Task: estimate the LDA result for B2 CoFe [Pm-3m].
Answer: C12 199.7 GPa, C44 150.7 GPa, largest atomic spin magnetic moment 2.676 μ_B, Hill-averaged Poisson ratio 0.315, longitudinal sound speed in the polycrystalline material 6.395 km/s and isotropic aggregate V_S 3.321 km/s
In the lab, it shows an ordered moment of 2.9 μB (for Fe, ordered alloy, neutron diffraction and magnetometer).

Task: estimate the LDA result for bcc iron.
Answer: C12 199.5 GPa, C44 152.1 GPa, largest atomic spin magnetic moment 2.029 μ_B, Hill-averaged Poisson ratio 0.297, longitudinal sound speed in the polycrystalline material 6.844 km/s and isotropic aggregate V_S 3.677 km/s
In experiments on Fe (Im-3m), the C12 is 146 GPa (single crystal, derived from measured Young's and shear moduli), the C44 is 116.4 GPa (α, single crystal), the ordered moment is 2.2 μB (bcc, for Fe, 0 K, neutron diffraction), the Poisson's ratio is 0.293 (bcc), the longitudinal speed of sound is 5.9 km/s (298 K) and the transverse speed of sound is 3240 m/s (293 K).

Task: estimate the PBE result for hcp Ni [P63/mmc].
Answer: C12 143.3 GPa, C13 122.7 GPa, C33 336.3 GPa, C44 56.19 GPa, largest atomic spin magnetic moment 0.624 μ_B and Hill-averaged Poisson ratio 0.325
In the lab, Ni (Fm-3m) shows an ordered moment of 0.62 μB (for Ni, neutron scattering). In the lab, Ni (phase not stated) shows a Poisson's ratio of 0.31 (polycrystal, 298 K, wrought, value given for metal and its alloys).

Task: estimate the LDA result for beta-cobalt.
Answer: C12 216.9 GPa, C44 173.6 GPa and largest atomic spin magnetic moment 1.660 μ_B
Experiment gives it a C12 of 160 GPa (298 K) and a C44 of 92 GPa (298 K). Experiment gives Co (cubic close-packed (fcc), nanocrystalline, Fm-3m) an ordered moment of 1.8 μB (film, 21.6 nm, for Co, 300 K, SQUID magnetometry).

Q: What does PBE give for ZnO (zinc(II) oxide) [R-3m, rhombohedral] (lattice parameters set to NiO values) (remark: doubtful)?
A: The C12 is 199.3 GPa.

Q: What does PBE give for L12 PtFe3 [Pm-3m]?
A: The C12 is 168.5 GPa, the C44 is 63.20 GPa, the largest atomic spin magnetic moment is 2.720 μ_B and the Hill-averaged Poisson ratio is 0.420.
As measured, it has an ordered moment of 2.7 μB (for Fe).

Q: What does PBE give for FePt3 [Pm-3m, cubic] (lattice parameters set to Pt3Sn values)?
A: The C12 is 89.27 GPa, the C44 is 58.17 GPa, the largest atomic spin magnetic moment is 3.370 μ_B, the orientationally averaged unscreened plasma frequency is 5.266 eV, the orientation-averaged ρλ product is 9.392 10⁻¹⁶ Ω m² and the Hill-averaged Poisson ratio is 0.310.
In the lab, unstrained FePt3 (Pm-3m) shows an ordered moment of 3.3 μB (for Fe, neutron diffraction).

Q: What does PBE give for B20 CoSi [P213] (remark: doubtful)?
A: The C12 is 145.5 GPa, the Hill-averaged Poisson ratio is 0.274 and the longitudinal sound speed in the polycrystalline material is 7.514 km/s.
In the lab, it shows a C12 of 133.2 GPa (single crystal, 6.5 K, sound velocities).

Q: What does PBEsol give for rock-salt nickel(II) oxide (remark: not the ground state)?
A: The C12 is 147.3 GPa, the C44 is 48.11 GPa, the largest atomic spin magnetic moment is 0.970 μ_B, the Hill-averaged Poisson ratio is 0.371, the longitudinal sound speed in the polycrystalline material is 6.022 km/s and the isotropic aggregate V_S is 2.724 km/s.
In experiments on it, the C12 is 125 GPa (298 K, ultrasonic), the C44 is 105 GPa, the ordered moment is 1.77 μB (for Ni), the Poisson's ratio is 0.28 (single crystal, 298 K), the longitudinal speed of sound is 6.6 km/s (293 K) and the transverse speed of sound is 3.68 km/s (293 K).

Task: estimate the LDA result for ZnNi3 [Pm-3m, cubic] (lattice parameters set to Ni3Si values).
Answer: C12 254.4 GPa, C44 150.9 GPa, largest atomic spin magnetic moment 0.390 μ_B, Hill-averaged Poisson ratio 0.356, longitudinal sound speed in the polycrystalline material 6.353 km/s and isotropic aggregate V_S 3.007 km/s

Task: estimate the PBEsol result for Rh2Ni [P-3m1].
Answer: C12 179.7 GPa, C13 147.7 GPa, C33 480.0 GPa, C44 127.5 GPa, largest atomic spin magnetic moment 0.369 μ_B and orientationally averaged unscreened plasma frequency 7.730 eV

Q: What does r²SCAN give for L21 SnNi2Mn?
A: The C12 is 142.2 GPa, the C44 is 94.17 GPa, the largest atomic spin magnetic moment is 3.848 μ_B and the Hill-averaged Poisson ratio is 0.361.